LaLuSc2O6 (Pmc21)
functional: r²SCAN
bulk modulus B: 172 GPa

BaTiSi3O9 (No. 188)
functional: r²SCAN
bulk modulus B: 120 GPa
measured: bulk modulus = 117.9 GPa (benitoite, low-pressure hexagonal, single crystal, single-crystal X-ray diffraction compression)